r2SCAN+rVV10 gives AsSb2S4 in R-3m a volume of 22.7 Å^3/atom.

r2SCAN gives Ti3Fe4Ga in P4/mmm a volume of 12.4 Å^3/atom.

As measured, unstrained SnTe (Fm-3m) has a volume of 31.45 Å³/atom (diffraction). r2SCAN predicts that rock-salt SnTe (uniaxial strain ε = -0.8% along [001]) has a volume of 32.1 Å^3/atom.

HSE06 predicts that SrMg2Sb2O8 in R-3 has a volume of 13.6 Å^3/atom.

vdW-DF2 predicts that NbGe2 in I4/mmm (+1.5% (001) biaxial strain) has a volume of 18.7 Å^3/atom.

r2SCAN predicts that Al4B3P7 in Imm2 has a volume of 16.4 Å^3/atom.

r2SCAN+rVV10 predicts that Sn2TiSe3Te3 in Cm has a volume of 28.4 Å^3/atom.

CHGNet 0.3.0 (machine-learned potential) gives D022 TiAl3 in I4/mmm a volume of 16.0 Å^3/atom.

r2SCAN+D3(BJ) gives alpha-O in C2/m (C2/c before relaxation) (remark: doubtful) a volume of 17.4 Å^3/atom.

PBEsol gives Ca2Ir4InGe3 in P-4m2 (uniaxial strain ε = -1.2% along [001]) a volume of 18.4 Å^3/atom.

PBEsol gives Sr3Au6Zn3AlGa2 in F222 a volume of 21.0 Å^3/atom.

In the lab, C14H14B2N2O12Pt (P-1) at ambient pressure shows a volume of 10.03 Å³/atom (173 K, diffraction). rVV10 predicts that C14H14B2N2O12Pt in P-1 (pressurized to 1.5 GPa) has a volume of 9.2 Å^3/atom.